Calculated properties

MgO₃Zn₂ (Cm), +1.2% biaxial strain in the (100) plane by PBEsol => volume 12.0 Å³/atom
ordered In₁.₅Al₀.₅O₃ (R3), +1.6% biaxial strain in the (0001) plane by LDA => volume 11.5 Å³/atom
C₂CrTa (R-3m), spins alternating (10-11) planes by PBEsol => volume 9.8 Å³/atom
CrGe₂Si₂W (Amm2), +1% biaxial strain in the (001) plane by PBE => volume 14.1 Å³/atom
CsPt₂Se₃ (R-3m), -0.5% biaxial strain in the (0001) plane by PET-OMAD-S+D3(BJ) (machine-learned potential) => volume 25.7 Å³/atom
cubic GeSe by LDA => volume 20.9 Å³/atom; vs experimental value: GeSe (Pnma): volume 22.57 Å³/atom (diffraction)
Zr3Hf2O10 (I4/mmm), at 1.5 GPa by PET-OMat-S (machine-learned potential) => volume 11.0 Å³/atom
TiSi (Cmmm) by PBEsol => volume 14.1 Å³/atom